DFT results

tetragonal LaCoNiP<sub>2</sub> [I-4m2, No. 119], +1% (001) biaxial strain by DFT-LDA → net moment 0.12 μB/atom
hexagonal Ni<sub>3</sub>Au<sub>2</sub>Bi [P-6m2, No. 187] by DFT (PBEsol) (remark: without LO-TO splitting) → top optical phonon 252 cm-1
rhombohedral CoPtH<sub>6</sub> [R-3, No. 148] by DFT (PBEsol) → volume 6.5 Å³/atom
chalcopyrite silver aluminium diselenide [I-42d, No. 122] by PET-OMAD-S (machine-learned potential) → elastic constant C44 11.45 GPa, Poisson's ratio (Hill average) 0.397, longitudinal speed of sound in a polycrystal 3.897 km/s, transverse speed of sound in a polycrystal 1.611 km/s, elastic Debye temperature 188.0 K
trigonal SnPbGe<sub>2</sub>Te<sub>6</sub> [P312, No. 149] by DFT-LDA → density of states within about 0.4 eV of the Fermi level 0.358 states/eV per atom, shear modulus (Hill average) 10.52 GPa, Young's modulus (Hill average) 28.33 GPa, highest zone-centre vibration of the computed cell 269.4 cm⁻¹, Poisson's ratio (Hill average) 0.346
monoclinic Cs<sub>2</sub>KTl<sub>3</sub>I<sub>6</sub> [Cm, No. 8] by r2SCAN meta-GGA → mean distance from K to its 6 nearest neighbours 3.640 Å, mean distance from Cs to its 6 nearest neighbours 3.819 Å
monoclinic CdPb<sub>5</sub>Se<sub>6</sub> [C2/m, No. 12] by r2SCAN meta-GGA → hole mass (harmonic mean over directions) 0.471 m_e, shear modulus (Hill average) 25.36 GPa, Young's modulus (Hill average) 65.23 GPa, highest zone-centre vibration of the computed cell 151.1 cm⁻¹, energy of mixing from PbSe and CdSe in the Fm-3m structure 10.11 meV/atom, Poisson's ratio (Hill average) 0.286
tetragonal BaAuCdGe<sub>2</sub> [I-4m2, No. 119] by PET-OMat-S (machine-learned potential) → lowest optical phonon at the zone centre (negative if imaginary) 29.24 cm⁻¹
orthorhombic Mg<sub>3</sub>STe<sub>2</sub> [Imm2, No. 44] by r2SCAN meta-GGA → volume 29.6 Å³/atom
monoclinic InB<sub>3</sub>As<sub>2</sub>SbP [Pm, No. 6] by HISS → density of states within about 0.2 eV of the Fermi level 0.136 states/eV per atom
tetragonal Ba<sub>5</sub>Bi<sub>2</sub>OSe [P4/mmm, No. 123], with the lattice vectors of Ba<sub>5</sub>Bi<sub>2</sub>OTe by r2SCAN meta-GGA → lowest optical phonon at the zone centre (negative if imaginary) -70.17 cm⁻¹
orthorhombic BeCu<sub>2</sub>Br<sub>2</sub>Cl<sub>2</sub> [Fmm2, No. 42] by DFT (PBEsol) → mean electron mass 0.30 m_e
YSc5WO12 [P1], -2% biaxial strain in the (001) plane by PET-OMAD-S (machine-learned potential) → energy relative to the unstrained cell 8.475 meV/atom, mean in-plane stress, positive in tension -5.999 GPa
rhombohedral Sc<sub>6</sub>WO<sub>12</sub> [R-3, No. 148] by HSE06 hybrid DFT → lattice constant a 9.235 Å, lattice constant c 8.716 Å, density 4.996 g/cm³, mean distance to the nearest neighbour 1.989 Å, mean distance from Sc to its 6 nearest neighbours 2.125 Å; vs experiment: a = 9.321, c = 8.82 Å (diffraction)
orthorhombic Zn<sub>4</sub>SeTe<sub>3</sub> [Pmm2, No. 25] by LDA+U → mean electron mass 0.11 m_e
Ba2AuN [R3m] by DFT (PBEsol) → volume 27.0 Å³/atom
trigonal Al<sub>6</sub>PAs<sub>4</sub>Sb [P3m1, No. 156] by DFT-LDA → mean electron mass 0.39 m_e
cubic Pd<sub>3</sub>Ge [Pm-3m, No. 221], with the lattice vectors of Pd<sub>3</sub>Sn by revTPSS → density of states within about 0.2 eV of the Fermi level 0.346 states/eV per atom, mean Fermi velocity 2.134 10⁵ m/s
monoclinic Cu<sub>2</sub>ZnICl<sub>3</sub> [Cm, No. 8] by DFT (PBEsol) → energy of formation -0.68 eV/atom
tetragonal cobalt disilicide (CoSi<sub>2</sub>) [I4/mcm, No. 140] by HSEsol (remark: without LO-TO splitting) → top optical phonon 455 cm-1
Au7Zn [Fm-3m] by DFT (PBEsol) → energy of formation -0.06 eV/atom
trigonal Ca<sub>2</sub>CuZn<sub>6</sub> [P-3m1, No. 164] by SevenNet-l3i5 (machine-learned potential) (remark: without LO-TO splitting) → top optical phonon 185 cm-1
tetragonal LaBiO<sub>2</sub>Te [I4mm, No. 107] by B3PW91 → calculated band gap 1.82 eV
triclinic AgAl<sub>5</sub> [P-1, No. 2] by SevenNet-l3i5 (machine-learned potential) (remark: without LO-TO splitting) → top optical phonon 250 cm-1